According to LDA, TlSe-type In0.5Ga0.5Se has a volume of 23.8 Å³/atom.
When ZrSi (Pnma) is measured, the volume is 17.41 Å³/atom (diffraction). According to PET-MAD-S 1.6 (machine-learned potential), α-ZrSi (Pnma) has a volume of 17.7 Å³/atom.